DFT results

Formula, Space group, System, Method, Mean atomic volume [Å^3/atom], observed
Na3AlAs2, Ibam, -, SCAN, 23.9, -
TiVN2, P4/mmm, -, DFT (r2SCAN), 9.3, -
hexagonal Cr6SbSe5, P-62m, -, r²SCAN+rVV10, 19.4, -
monoclinic Rb3Li(BF4)4, Pm, -, DFT (r2SCAN), 14.8, -
orthorhombic Sr2MoOS3, Cmcm, -, DFT (r2SCAN), 20.9, -
monoclinic Co3NiSn2, P21/m, -, DFT (r2SCAN), 13.9, -
orthorhombic Ag2ZrS3, Cmc21, nonmagnetic calculation, r²SCAN+rVV10, 21.2, -
orthorhombic ordered FeGa1.5Al2.5, Cmcm, -, DFT (r2SCAN), 14.8, -
monoclinic CaMnTiN3, C2/m, -, r²SCAN+rVV10, 11.4, -
orthorhombic BaTiO, Cmcm, -, DFT (r2SCAN), 25.8, -
Bi2O3, P-421c, -, DFT (r2SCAN), 17.4, volume 16.91 Å³/atom (diffraction)
monoclinic Ga4O3, P21/c, -, DFT (r2SCAN), 15.0, -
orthorhombic AlTiTaN4, Imma, -, DFT (r2SCAN), 10.9, -
AuGeNbO5, P-3, -, DFT (r2SCAN), 12.0, -
trigonal PbTiTeO6, P-31c, -, r²SCANh, 14.0, -
orthorhombic BiAlO3, P212121, nonmagnetic calculation, DFT (r2SCAN), 15.0, -